Calculated properties

monoclinic Lu2Ge2O7 (lutetium digermanate) in C2/m | DFT-r2SCAN | m_e*: 0.41 m₀
orthorhombic SbInO3 in Pna2_1 | r²SCAN+D3(BJ)-ATM | static k value: 23.6
Sc2SnP in Cmcm, on the lattice of Sc2GaP | mBEEF | electronic density of states near the Fermi level (within about 0.2 eV): 0.359 states/eV per atom
3R-MoS2 in R3m, -0.8% biaxial strain in the (0001) plane | rev-vdW-DF2 | a-axis lattice constant: 3.148 angstrom | unit cell dimension c: 18.54 angstrom | density: 5.011 g/cm3 | mean nearest-neighbour (NN) spacing: 2.407 angstrom | shortest S–neighbor distance in the first coordination shell: 2.406 angstrom | maximum distance from S to its first-shell neighbors: 2.407 angstrom; vs expt.: unstrained MoS2 (3R, R3m): density 5.0098 g/cm³ (single crystal); unstrained MoS2 (R3m): a = 3.16, c = 18.33 Å (diffraction)
BaSr3Hf4O12 in P4/mmm, on the lattice of BaSr3Ti4O12 | DFT-r2SCAN | theoretical E_g^dir: 4.387 eV
orthorhombic TiTa3Si2 in Fmm2, +1% isotropic strain within the (001) plane | PBEsol+DMFT | theoretical electronic band gap: 0.00 eV
tetragonal SrIn2Se4 in I422 | BEEF-vdW (remark: without LO-TO splitting) | maximum zone-center phonon frequency (no LO-TO splitting): 227 cm-1
rhombohedral ordered In0.5Al0.5P0.75As0.25 in R3m, (0001) in-plane biaxial strain of +3%, no out-of-plane cell relaxation | DFT-HSE06 (remark: without LO-TO splitting) | maximum zone-center phonon frequency (no LO-TO splitting): 426 cm-1
HfGe5N8 in I-4 | r²SCAN+D3(BJ) | static k value: 15.2
tetragonal PdAu3Zn4 in P4/mmm | DFT-HSE06 | volume per atom: 15.5 Å3/atom
cubic cadmium peroxide in Pa-3, (110) in-plane biaxial strain of -3.6%, no out-of-plane cell relaxation | DFT-r2SCAN | theoretical electronic band gap: 2.06 eV
Bi2N in R-3m | vdW-DF-cx | electronic density of states near the Fermi level (within about 0.2 eV): 0.525 states/eV per atom
rhombohedral TiInSeS in R3m | DFT-r2SCAN | formation energy: -1.07 eV per atom
orthorhombic NbCuZn in Cmcm | DFT-PBEsol | electron-phonon resistivity at 300 K: 55.0 uOhm cm
orthorhombic TiWCoCu in Pmmm, uniaxial strain ε = +2% along [001] | DFT-r2SCAN | volume per atom: 13.2 Å3/atom
monoclinic Cs2Rb3LiF6 in C2 | MS0 | m_e*: 0.59 m₀
hexagonal Hf2GaC in P6_3/mmc | mBEEF | theoretical electronic band gap: 0.00 eV
tetragonal ordered Mg0.5Zn0.5KHF2 in I4/mmm | DFT-r2SCAN (remark: doubtful: the cell and its end members may not have kept one structure) | formation energy referenced to the Fm-3m phases of MgK2ZnF6 and MgK2ZnH6: -33.91 meV/atom
tetragonal TiTaMg2 in P4/mmm | DFT-PBEsol | electronic density of states near the Fermi level (within about 0.2 eV): 1.089 states/eV per atom | mean Fermi speed: 2.856 10⁵ m/s | spin polarization near E_F: 1.03 % | c11: 135.7 GPa | c12: 72.99 GPa | c13: 58.22 GPa
hexagonal TaGe2 (tantalum digermanide) in P6_222 | OFR2 | volume per atom: 15.9 Å3/atom; vs expt.: volume 15.79 Å³/atom (diffraction)
rhombohedral MgSc2GeO6 in R3 | DFT-PBEsol | formation energy: -2.88 eV per atom
Sb2S2Te in R3m | HSE06+D3(BJ) (remark: doubtful: it includes the strain energy of another functional's geometry) | energy relative to the R-3m phase: -67.30 meV/atom
SnCSi in P-3m1 | DFT-r2SCAN | electronic density of states near the Fermi level (within about 0.2 eV): 0.071 states/eV per atom
AgZn2GaO4 in I-42m | LAK (remark: doubtful: it includes the strain energy of another functional's geometry) | formation energy: -1.61 eV per atom